DFT results

Compound & Symmetry & System & Functional & Remark & Result & experiment \\
\hline
nickel orthosilicate spinel & - & substitutional boron impurity at the nickel site (BNi), 1-in-8 replacement & HSE06 hybrid DFT & - & calculated widest gap near the Fermi level 2.095 eV; calculated gap between filled and empty levels 1.284 eV; net spin moment of the cell 13 μB; largest spin moment on one atom 1.746 μB & - \\
Mg2PbMnO6 & R3 & Sb substituting for Mg (site 1 of 2), 1 in 8 & r2SCAN meta-GGA & doubtful: the moment doesn't fit the electron count, so bands are partly filled on this k-mesh & calculated widest gap near the Fermi level 0.486 eV; calculated gap between filled and empty levels 0.000 eV & - \\
In2GaAlN4 & I-4 & - & HSE06 hybrid DFT & - & calculated widest gap near the Fermi level 2.079 eV; calculated gap between filled and empty levels 2.079 eV & - \\
gallium selenide & P-6m2, No. 187 & substitutional platinum impurity at the selenium site (PtSe) (site 2 of 2), 1-in-16 replacement & LC-ωPBE & - & calculated widest gap near the Fermi level 5.391 eV; calculated gap between filled and empty levels 5.391 eV & undoped GaSe (P-6m2): band gap = 2.03 eV (300 K, quoted from Bube 1960) \\
ScGa3Al2N6 & P-4m2 & neutral Ga-on-Al antisite, 48-atom cell & GW (G₀W₀@r2SCAN) & - & calculated widest gap near the Fermi level 3.732 eV; calculated gap between filled and empty levels 3.732 eV & - \\
MgCrF6 & P312 & - & HSE12s & doubtful & calculated widest gap near the Fermi level 3.975 eV & - \\
Mg2CdZnTe4 & I-42m & - & r2SCAN+rVV10 & - & calculated widest gap near the Fermi level 2.033 eV; calculated gap between filled and empty levels 2.033 eV & - \\
MgPb3Se2Te2 & R3m, No. 160 & - & HISS & - & calculated widest gap near the Fermi level 1.069 eV; calculated gap between filled and empty levels 1.069 eV & - \\
MgBi2F12 & P-1 & O substituting for F (site 4 of 6), 1 in 24 & GW (G₀W₀@r2SCAN) & - & calculated widest gap near the Fermi level 4.691 eV; calculated gap between filled and empty levels 4.691 eV & - \\
geikielite (magnesium titanate) & - & substitutional copper impurity at the titanium site (CuTi), doped with 7.14% copper & r2SCAN meta-GGA & - & calculated widest gap near the Fermi level 2.421 eV; calculated gap between filled and empty levels 0.000 eV & undoped MgTiO3 (geikielite, R-3): band gap = 3.7 eV \\
Cs2Mn3Se4 & Ibam, No. 72 & - & r2SCAN+rVV10 & not the ground state & calculated widest gap near the Fermi level 1.343 eV; calculated gap between filled and empty levels 1.343 eV & - \\
CdCl2O2PbSr & Cm, No. 8 & substitutional iodine impurity at the chlorine site (ICl) (next to 2 Cd and 2 Sr), 1-in-8 replacement & HSE06 hybrid DFT & - & calculated widest gap near the Fermi level 4.017 eV; calculated gap between filled and empty levels 4.017 eV & - \\
MgTe & F-43m & Ga substituting for Mg, 1 in 16 & DFT-LDA & - & calculated widest gap near the Fermi level 1.395 eV; calculated gap between filled and empty levels 0.000 eV & undoped MgTe (F-43m): band gap = 3.5 eV (quoted in the Experimental column of Table 1) \\
alpha-cristobalite GeO2 & P41212 & neutral Ge vacancy, 24-atom cell & MS1 & - & calculated widest gap near the Fermi level 1.663 eV; calculated gap between filled and empty levels 1.663 eV & undoped GeO2 (rutile, P42/mnm): band gap = 4.6 eV (single crystal, spectroscopic ellipsometry) \\
As2Ga5P2Sb & C2, No. 5 & substitutional germanium impurity at the arsenic site (GeAs), 1-in-6 replacement & HSE06 hybrid DFT & - & calculated widest gap near the Fermi level 1.466 eV; calculated gap between filled and empty levels 0.000 eV & - \\
BrClZr & - & neutral antisite bromine on the chlorine sublattice (BrCl) in a sheet, supercell of 36 atoms & HSE06 hybrid DFT & - & calculated widest gap near the Fermi level 1.475 eV; calculated gap between filled and empty levels 1.475 eV & - \\
HfS3Se5Sn3 & P3m1, No. 156 & - & DFT-LDA & - & calculated widest gap near the Fermi level 0.410 eV; calculated gap between filled and empty levels 0.410 eV & - \\
AsGa2In4P5 & Pm, No. 6 & neutral antisite gallium on the indium sublattice (GaIn) (site 2 of 4), supercell of 24 atoms & GW (G₀W₀@r2SCAN) & - & calculated widest gap near the Fermi level 1.266 eV; calculated gap between filled and empty levels 1.266 eV & - \\
thallium molybdate & C2, No. 5 & substitutional vanadium impurity at the molybdenum site, 1-in-4 replacement & HISS & - & calculated widest gap near the Fermi level 2.108 eV; calculated gap between filled and empty levels 1.413 eV; net spin moment of the cell 1 μB; largest spin moment on one atom 0.266 μB & - \\
CdHg2S3 & C2 & - & HSE06+D3(BJ) & - & calculated widest gap near the Fermi level 2.219 eV; calculated gap between filled and empty levels 2.219 eV & - \\
orthorhombic silver aluminate & - & substitutional phosphorus impurity at the oxygen site (PO) (3-fold site), 1-in-16 replacement & r2SCAN meta-GGA & doubtful & calculated widest gap near the Fermi level 0.349 eV & undoped AgAlO2 (Pna21): band gap = 2.83 eV \\
Ag2CdP2S6 & - & sheet & HSE06 hybrid DFT & - & calculated widest gap near the Fermi level 3.119 eV; calculated gap between filled and empty levels 3.119 eV & - \\
rock-salt cadmium sulfide & - & substitutional tungsten impurity at the cadmium site (WCd), 1-in-16 replacement & HSE06 hybrid DFT & doubtful: the moment doesn't fit the electron count, so bands are partly filled on this k-mesh & calculated widest gap near the Fermi level 0.439 eV; calculated gap between filled and empty levels 0.000 eV; net spin moment of the cell 3 μB; largest spin moment on one atom 2.056 μB & undoped CdS (phase not stated): band gap = 2.4 eV (bulk crystal) \\
K2RuBr6 & C2/m & neutral Br vacancy (2-fold site), 36-atom cell & LC-ωPBE & doubtful & calculated widest gap near the Fermi level 5.446 eV; calculated gap between filled and empty levels 5.446 eV & - \\
CdMgO8Zn6 & P3m1, No. 156 & neutral oxygen vacancy (VO) (site 3 of 4), supercell of 32 atoms & r2SCAN meta-GGA & - & calculated widest gap near the Fermi level 1.189 eV; calculated gap between filled and empty levels 1.189 eV & - \\
CdHg2SeTe2 & C2, No. 5 & substitutional gallium impurity at the mercury site (GaHg) (next to 2 Se and 2 Te), 1-in-10 replacement & HSE06 hybrid DFT & - & calculated widest gap near the Fermi level 0.242 eV; calculated gap between filled and empty levels 0.000 eV & - \\
magnesium orthogermanate & R-3, No. 148 & neutral magnesium vacancy (VMg) (site 2 of 2), supercell of 42 atoms & HSE06 hybrid DFT & - & calculated widest gap near the Fermi level 4.992 eV; calculated gap between filled and empty levels 4.992 eV & Mg2GeO4 (spinel, Fd-3m): optical gap = 5.1 eV (film, spectroscopic ellipsometry) \\
GeHfO8Si2 & Immm, No. 71 & neutral antisite silicon on the hafnium sublattice (SiHf), supercell of 48 atoms & HSE06 hybrid DFT & - & calculated widest gap near the Fermi level 4.441 eV; calculated gap between filled and empty levels 4.441 eV & - \\
chalcopyrite zinc germanium nitride & - & neutral oxygen interstitial defect (O_i), supercell of 32 atoms & r2SCAN0 & - & calculated widest gap near the Fermi level 3.778 eV; calculated gap between filled and empty levels 3.778 eV & undoped ZnGeN2 (orthorhombic, Pna21): band gap = 3.3 eV \\
Hf3S6Se2Zr & P3m1, No. 156 & - & r2SCAN+D3(BJ) & - & calculated widest gap near the Fermi level 0.832 eV; calculated gap between filled and empty levels 0.832 eV & - \\
ZrTiSnS6 & - & neutral Sn vacancy in a sheet, 36-atom cell & r2SCAN meta-GGA & - & calculated widest gap near the Fermi level 0.867 eV; calculated gap between filled and empty levels 0.867 eV & - \\
rhombohedral lithium niobate & R3c, No. 161 & substitutional potassium impurity at the niobium site (KNb), doped with 12.5% potassium & SOGGA11-X & doubtful & calculated widest gap near the Fermi level 2.699 eV & undoped LiNbO3 (R3c): optical gap = 3.78 eV (single crystal, indirect, non-reduced crystal, optical absorption) \\